DFT results

When scandium aluminum gallium oxide (ScAlGa2O6) (#8) is calculated with HSE03, the computed energy gap is 4.62 eV.

We ran PBE on a (110)-oriented intermetallic MoRu surface (#221) (11.0 Å film) and found that its work function φ is 4.75 eV.

We ran RPBE on GeSi3 (#1) (remark: doubtful) and found that its computed largest Eg near the Fermi energy is 0.702 eV and its computed energy gap between occupied and unoccupied states is 0.702 eV.

We ran PET-OMAD-S (machine-learned potential) on strontium magnesium nitride (SrMg2N2) (#164) and found that its volume per atom is 14.2 Å³ per atom.

We ran LDA on a (11-20) slab of hafnium tantalum nitride (HfTaN2) (#187) (6.0 Å film) (remark: doubtful: it includes the strain energy of another functional's geometry) and found that its E_surf is 3.08 J m-2.

We ran HSEsol on a (010)-oriented InSc2BN4 surface (#8) (6.9 Å film) (remark: doubtful: the cells may differ in a second way, such as a distortion that only some of them made, so their differences needn't come from the stated change) and found that its computed min. direct gap is 2.636 eV.

We ran PBEsol on hafnium titanium carbide (HfTiC2) (#123) and found that its DOS within ~0.2 eV of EF is 0.151 states/eV per atom, its mean Fermi velocity ⟨vF⟩ is 5.316 10⁵ m/s, its G_VRH is 183.1 GPa, its Hill Young's modulus EH is 441.1 GPa, its elastic tensor component C11 is 486.5 GPa and its elastic tensor component C12 is 151.9 GPa.

When the (001) surface of Cs2O (Pnnm) (4.2 Å film) is calculated with PBEsol+D3, the E_vac − E_VBM is 0.85 eV.

When B_C (site 6 of 8) in HfSiC2 (#1) (1 in 16) is calculated with LDA (remark: doubtful: the moment doesn't fit the electron count, so bands are partly filled on this k-mesh), the net spin magnetization integrated over the cell is 0.765 μB and the maximum site-projected spin moment is 0.270 μB.

When a (010)-oriented silver copper sulfide surface (#63) (10.1 Å film) is calculated with HSE06, the computed min. direct gap is 1.896 eV. In the lab, bulk AgCuS (room-temperature orthorhombic (beta), Cmc21) shows a band gap of 0.9 eV (optical diffuse reflectance).

When a (010)-oriented titanium dioxide surface (#62) (5.5 Å film) is calculated with LDA, the computed energy gap is 3.56 eV. Experiment gives TiO2 (TiO2(B)) a band gap of 3.0 eV (n-type).

When neutral Fe_P (site 2 of 2) in SrFe2P4O14 (#2) (42-atom cell) is calculated with r²SCAN (remark: not the ground state), the computed largest Eg near the Fermi energy is 0.937 eV and the computed energy gap between occupied and unoccupied states is 0.937 eV.

When I_Te (site 2 of 6) in InSb3Te6 (#160) (1 in 24) is calculated with PBE+D3(BJ), the ΔE_sub is -0.22 eV.

We ran PW91 on the (11-20) surface of GaAlNAs (R3m) (5.3 Å film) and found that its E_vac − E_VBM is 4.87 eV.

When Ga substituting for Si in Pt2GeSi (Pmc21) (1 in 8) is calculated with PET-OMat-S (machine-learned potential), the ΔE_sub is -0.26 eV.

When a neutral H vacancy in a sheet of ZrV2O6H2 (33-atom cell) is calculated with HSE06 (remark: doubtful), the computed largest Eg near the Fermi energy is 3.438 eV.

When a (010) slab of sodium lithium sulfide (NaLiS2) (#12) (11.4 Å film) is calculated with r²SCAN, the E_vac − E_VBM is 4.95 eV.

We ran PBE on Br_Se (site 3 of 4) in MoSSe (#156) (8.33% Br) (remark: doubtful) and found that its net spin magnetization integrated over the cell is 0.004 μB and its maximum site-projected spin moment is 0.001 μB.

We ran PBE on a two-dimensional structure of Sn2Se3S and found that its E_vac − E_VBM is 6.15 eV.

We ran PET-OMAD-S+D3(BJ) (machine-learned potential) on indium gallium sulfide (InGaS2) (#160) and found that its elastic tensor component C44 is 15.89 GPa.

We ran PET-OMAD-S (machine-learned potential) on Cd3ZnTe3Se (#160) and found that its volume per atom is 31.0 Å³ per atom.

We ran r²SCAN on a (100) thin film of intermetallic AlCu (about 11 Å thick, with Ti for the outermost Al) and found that its DOS within ~0.2 eV of EF is 0.392 states/eV per atom, its electron spin polarization in an energy window around EF is 7.78 % and its maximum site-projected spin moment is 1.337 μB.

We ran PBEsol+U on a two-dimensional structure of tungsten molybdenum sulfide (WMoS4) and found that its EA is 4.06 eV.

When a two-dimensional structure of BiSbSe3 (#160) (2 layers) is calculated with LDA, the E_vac − E_VBM is 5.42 eV.

When rock salt sodium fluoride is calculated with PET-MAD-S 1.6 (machine-learned potential), the volume per atom is 12.1 Å³ per atom. As measured, it has a volume of 12.44 Å³/atom (303 K, diffraction).

We ran r2SCAN+rVV10 on a two-dimensional structure of WSTe (#6) (1 layer) (remark: doubtful) and found that its work function φ is 4.54 eV.

When intermetallic LaAu2 (#191) is calculated with LDA (VWN), the DOS within ~0.2 eV of EF is 0.803 states/eV per atom and the mean Fermi velocity ⟨vF⟩ is 4.567 10⁵ m/s.

When zinc blende SiGe is calculated with LDA, the computed energy gap is 0.44 eV. In the lab, Si0.5Ge0.5 (alloy, amorphous) shows an optical gap of 1.43 eV (film, hydrogenated a-Si,Ge:H, about 50 at.% Ge, magnetron sputtered, Tauc plot).

We ran PBEsol on the (11-20) surface of alpha-MnTe (P63/mmc) (4.2 Å film) (remark: not the ground state) and found that its magnetic moment is 2.28 μB per atom.

We ran SevenNet-0+D3(BJ) (machine-learned potential) on Si_P (site 3 of 5) in gallium aluminum phosphide (GaAl4P5) (#8) (1 in 15) and found that its ΔE_sub is 1.72 eV.

We ran PBEsol on a (11-20)-oriented Cd2SSe surface (#156) (4.2 Å film) and found that its computed min. direct gap is 2.249 eV.

We ran r²SCAN on neutral Sn_Mg in magnesium tin oxide (MgSn2O4) (#74) (28-atom cell, from the pure elements) (remark: doubtful: it includes the strain energy of another functional's geometry) and found that its E_form is 4.16 eV.